Computed values

shandite Co3Sn2S2, (0001) plane strained biaxially by +1% / HSE06 / largest local magnetic moment (spin contribution): 0.534 Bohr magnetons; vs expt.: unstrained Co3Sn2S2 (rhombohedral shandite, R-3m): ordered moment = 0.3 μB (for Co, earlier transport measurements as cited)
orthorhombic KLaSi4 in Pmmm, No. 47 / PBEsol / density of states within about 0.2 eV of the Fermi energy: 0.329 states/eV per atom
ZnCd3S4 in P-43m / PBE / theoretical density: 4.529 g/cm^3 / average nearest-neighbor distance ⟨dNN⟩: 2.446 Å / cell parameter a: 5.795 Å / average S-site bond length (4 nearest neighbors): 2.512 Å
BiSb3Se2Te4 in Cm / HSE06 (remark: doubtful: the gap is so narrow that the bands may be crossed or inverted) / calculated Eg: 0.09 eV
18R-zinc monosulfide, ε_[0001] = +1%, uniaxial / WC / me*: 0.17 m₀; vs expt.: unstrained ZnS (phase not stated): electron mass = 0.28 m_e (300 K)
rhombohedral magnesium germanium nitride (MgGeN2) in R3m, No. 160 / r2SCAN (remark: doubtful) / hole conductivity effective mass (directional harmonic mean): 0.573 m₀
wurtzite aluminum monophosphide / PBE / lowest optical phonon frequency at Γ (imaginary shown as negative): 103.4 cm⁻¹
ZrSi7C8 in P3m1 / r2SCAN / mean atomic volume: 11.0 Å3/atom
cubic manganomanganic oxide (Mn3O4) in Fd-3m, No. 227, under an applied pressure of 8 GPa / WC / largest local magnetic moment (spin contribution): 3.441 Bohr magnetons; vs expt.: Mn3O4 (hausmannite, I41/amd) at ambient pressure: ordered moment = 4.34 μB (for Mn, 4.7 K, tetrahedral A site)
Li2AuGa in F-43m, at 10 GPa / r2SCAN / lowest optical phonon frequency at Γ (imaginary shown as negative): 168.0 cm⁻¹
rock-salt PbTe in Fm-3m, -0.5% biaxial strain in the (001) plane / PBEsol (remark: without LO-TO splitting) / highest phonon wavenumber at q = 0 (without LO–TO splitting): 51 cm⁻¹; vs expt.: unstrained PbTe (rocksalt, Fm-3m): highest zone-centre phonon = 25.81 cm⁻¹ (single crystal, 100 K, inelastic neutron scattering)
monoclinic Na6ZnCd2 in C2/m, No. 12 / PBEsol / mean atomic volume: 28.2 Å3/atom
hexagonal HfAuGa in P-6m2, No. 187, (0001) plane strained biaxially by +1.5% / revPBE / density of states within about 0.2 eV of the Fermi energy: 0.478 states/eV per atom
GaAlN2 in P3m1 / PET-OMat-S+D3(BJ) (machine-learned potential) / mean atomic volume: 11.0 Å3/atom
trigonal platinum diphosphide (PtP2) in P-3m1, No. 164 / r2SCAN+D3(BJ) / density of states within about 0.4 eV of the Fermi energy: 0.349 states/eV per atom
hexagonal Ag2In in P6_3/mmc, No. 194 / PBEsol (remark: doubtful: it includes the strain energy of another functional's geometry) / formation energy: -0.01 eV atom⁻¹